DFT results

crystal & space group & system & expt. & method & remark & volume [A^3/atom] \\
\hline
Pt10CuNi & Imm2 & - & - & PBEsol & - & 15 \\
Zr8SnGe3 & I4mm & - & - & r2SCAN & - & 21 \\
BaRh2GaAs & I4mm & -1% biaxial strain in the (100) plane & - & PBEsol & - & 20 \\
tetragonal ordered CaCuSb₀.₂₅As₀.₇₅ & I4mm, tetragonal & P = 10 GPa & - & PBEsol & - & 18 \\
Cs2PbSb2 & Ibam & - & - & vdW-DF-C09 & - & 47 \\
BaSrN6Cl2 & Pm & - & - & LAK & - & 18 \\
monoclinic SnTiO₃ & P2₁/m, monoclinic & biaxially strained by +2.4% in the (010) plane & - & r2SCAN+rVV10 & - & 15 \\
orthorhombic tungsten trioxide & Pbcn, orthorhombic & ε_[100] = -0.5%, uniaxial & unstrained WO3 (P21/c): volume 13.24 Å³/atom (diffraction) & PBEsol & doubtful: the cells may differ in a second way, such as a distortion that only some of them made, so their differences needn't come from the stated change & 14 \\
trigonal Cd₄Zn₂Se₅Te & P3m1, trigonal & P = 1.5 GPa & - & r2SCAN & - & 27 \\
tetragonal ordered InP₀.₅As₀.₂₅Sb₀.₂₅ & P4̄m2, tetragonal & - & - & r2SCAN & - & 29 \\
monoclinic WNb₂C₃ & Cm, monoclinic & - & - & PBEsol & - & 11 \\
Na2MgZrTe4 & P2/m & - & - & HISS & - & 29 \\
tetragonal ordered CaS₀.₅Te₀.₅ & P4/mmm, tetragonal & - & - & PBEsol+D3(BJ) & - & 26 \\
trigonal ordered In₀.₂₅Ga₀.₇₅Te₀.₇₅S₀.₂₅ & P3m1, trigonal & biaxially strained by +1% in the (0001) plane & - & rVV10 & - & 31 \\
KZrF5 & Immm & -1% biaxial strain in the (001) plane & unstrained KZrF5 (P-1): volume 13.64 Å³/atom (293 K, diffraction) & r2SCAN+SOC & - & 20 \\
tetragonal Hf₃Zn₂In & P4/mmm, tetragonal & - & - & r2SCAN-L & - & 19 \\